| Crystal | Space group | Theory | Mean atomic volume [A^3/atom] | expt. |
|---|---|---|---|---|
| ScTeCl | Pmmn | r²SCANh | 29.9 | - |
| K₂CaZn₂Te₄ | C2/m | r²SCANh | 32.9 | - |
| Ba₂Y₃Si₂O₈F₅ | Pba2 | DFT-r2SCAN | 14.3 | volume = 14.42 Å³/atom (293 K, diffraction) |
| potassium hexabromostannate | P2₁/c | r²SCAN+rVV10 | 32.0 | - |
| Ca₄Bi₂O | I4/mmm | r²SCAN+rVV10 | 26.1 | - |
| ordered KBr₀.₇₅Cl₀.₂₅ | Pm3̄m | r²SCAN+rVV10 | 33.9 | - |
| NbVO5 | Pna21 | DFT-r2SCAN | 16.4 | - |
| CsSbO₂ | Pbcm | DFT-r2SCAN | 25.0 | - |